Computed values

Within PBEsol, delafossite silver indium oxide (R-3m) (biaxial ε_∥ = -0.5%, (0001) plane) is found to have an atomic volume of 14 Å3/atom. Experiment gives unstrained AgInO2 (R-3m) a volume of 14.63 Å³/atom (diffraction).
Li2AgCl3 (C2/m) was studied in HSE06@PBE, where its calculated minimum direct band gap equals 4.780 eV.
Ga2B2N3Sb (Pmm2) was studied in rev-vdW-DF2 (remark: doubtful), where its density of states within about 0.2 eV of the Fermi energy equals 0.072 states/eV per atom.
Within r2SCAN, Li8VO6 (R-3) (at 2.5 GPa) is found to have a net spin moment of 0.1 μB/atom.
SrAuSi3 (I4mm) (+2.25% biaxial strain in the (001) plane) was studied in revPBE+D3(BJ), where its atomic volume equals 19 Å3/atom.
Within SevenNet-0 (machine-learned potential), Ca2MoFeSi2 (P-4m2) (at 6 GPa) is found to have an atomic volume of 18 Å3/atom.
Hf2ZrC3 (Cmcm) (biaxially strained by -2.4% in the (001) plane, cell otherwise fixed) was studied in LDA, where its density of states within about 0.4 eV of the Fermi energy equals 0.141 states/eV per atom.
ordered CdSe0.25Te0.75 (Pm) was studied in r2SCAN+rVV10, where its calculated band gap E_g equals 0.9 eV.